{"compound": "rhombohedral GaCr₂V₄", "space_group": "R3̄m, rhombohedral", "method": "r2SCAN", "V/N [Å3/atom]": 13.5}
{"compound": "tetragonal PbPd₂La₂", "space_group": "P4/mbm, tetragonal", "observed": "volume = 24.87 Å³/atom (diffraction)", "method": "r2SCAN", "V/N [Å3/atom]": 25.3}
{"compound": "Zr3Rh", "space_group": "I-42m", "method": "r2SCAN", "V/N [Å3/atom]": 20.6}
{"compound": "Ni3Ti-type Pd₃Zr", "observed": "volume = 15.74 Å³/atom (diffraction)", "method": "r2SCAN", "V/N [Å3/atom]": 16.0}
{"compound": "MnRhGeO6", "space_group": "P42nm", "method": "r2SCAN+U", "V/N [Å3/atom]": 9.7}
{"compound": "SrFe6Ge6", "space_group": "P6/mmm", "method": "r2SCAN", "V/N [Å3/atom]": 14.7}
{"compound": "monoclinic Mn₂Sc₂Si₂C", "space_group": "C2/m, monoclinic", "method": "r2SCAN", "V/N [Å3/atom]": 14.1}
{"compound": "triclinic C₁₆H₁₈NPS₂", "space_group": "P1̄, triclinic", "method": "r2SCAN+rVV10", "V/N [Å3/atom]": 10.2}
{"compound": "trigonal NdCaTlCl₆", "space_group": "P3̄1c, trigonal", "method": "r2SCAN+rVV10", "V/N [Å3/atom]": 32.1}
{"compound": "monoclinic Ge₃Cl₅F", "space_group": "Cm, monoclinic", "method": "r2SCAN+rVV10", "V/N [Å3/atom]": 25.9}
{"compound": "C14H10", "space_group": "P21", "observed": "volume = 10.09 Å³/atom (diffraction)", "method": "r2SCAN+rVV10", "V/N [Å3/atom]": 9.4}
{"compound": "triclinic C₄H₈N₁₆O₂", "space_group": "P1̄, triclinic", "observed": "volume = 9.30 Å³/atom (298 K, diffraction)", "method": "r2SCAN+rVV10", "V/N [Å3/atom]": 9.4}
{"compound": "orthorhombic Pt₄Sc₅Si₆", "space_group": "Immm, orthorhombic", "method": "r2SCAN", "V/N [Å3/atom]": 16.6}
{"compound": "TlB3O6", "space_group": "C2", "method": "r2SCAN", "V/N [Å3/atom]": 12.5}
{"compound": "CsKIn2Cl4", "space_group": "P2/m", "method": "r2SCAN+rVV10", "V/N [Å3/atom]": 34.0}
{"compound": "orthorhombic MgB₄O₇", "space_group": "Cmcm, orthorhombic", "method": "r2SCAN", "V/N [Å3/atom]": 7.5}
{"compound": "NdBr2F", "space_group": "R3m", "method": "r2SCAN+rVV10", "V/N [Å3/atom]": 25.6}
{"compound": "Cu(HSeO3)2·2H2O", "space_group": "P21/c", "method": "r2SCAN+U+rVV10", "V/N [Å3/atom]": 10.0}
{"compound": "trigonal Hf₄CAs₂N", "space_group": "P3̄m1, trigonal", "method": "r2SCAN", "V/N [Å3/atom]": 15.5}
{"compound": "triclinic RuCoF₆", "space_group": "P1, triclinic", "method": "r2SCAN+U", "V/N [Å3/atom]": 12.1}
{"compound": "tetragonal MoInSr₂O₆", "space_group": "I4/mmm, tetragonal", "method": "r2SCAN+U", "V/N [Å3/atom]": 13.5}
{"compound": "tetragonal Al₂GaTi₂", "space_group": "P4/m, tetragonal", "method": "r2SCAN", "V/N [Å3/atom]": 15.7}
{"compound": "orthorhombic AgCeRbS₃", "space_group": "Cmcm, orthorhombic", "method": "r2SCAN+rVV10", "V/N [Å3/atom]": 25.9}
{"compound": "CsCl-type RhMn", "observed": "volume = 14.20 Å³/atom (diffraction)", "method": "r2SCAN", "V/N [Å3/atom]": 14.0}
{"compound": "MgIr2Si2", "space_group": "I4/mmm", "method": "r2SCAN", "V/N [Å3/atom]": 15.7}
{"compound": "tetragonal ScCaGe", "space_group": "P4/nmm, tetragonal", "method": "r2SCAN", "V/N [Å3/atom]": 24.9}
{"compound": "rhombohedral Bi₂Sb₂Po₃Se₃", "space_group": "R3m, rhombohedral", "method": "r2SCAN+rVV10", "V/N [Å3/atom]": 31.7}
{"compound": "monoclinic Sn₃GaIr₂Ba₂", "space_group": "Cm, monoclinic", "method": "r2SCAN", "V/N [Å3/atom]": 26.0}
{"compound": "orthorhombic SnIr₅Hf₂", "space_group": "Pbam, orthorhombic", "method": "r2SCAN", "V/N [Å3/atom]": 16.1}
{"compound": "TaPt8Zn2", "space_group": "C2/m", "method": "r2SCAN", "V/N [Å3/atom]": 15.1}
{"compound": "KCaHF2", "space_group": "P4/mmm", "method": "r2SCAN", "V/N [Å3/atom]": 17.3}
{"compound": "Sn4SbP2", "space_group": "R-3m", "method": "r2SCAN+rVV10", "V/N [Å3/atom]": 24.9}